Calculated properties

[r2SCAN+D3(BJ)] magnesium pyrovanadate [C2/m], -1.5% equibiaxial strain in (100): volume = 11.8 Å3/atom [experimental value: unstrained Mg2V2O7 (P-1): volume 12.13 Å³/atom (diffraction)]
[DFT (r2SCAN)] eta-AuSn4 [Ccce], -0.8% uniaxial strain along [100]: volume = 25.4 Å3/atom [experimental value: unstrained AuSn4 (Aea2): volume 24.84 Å³/atom (diffraction)]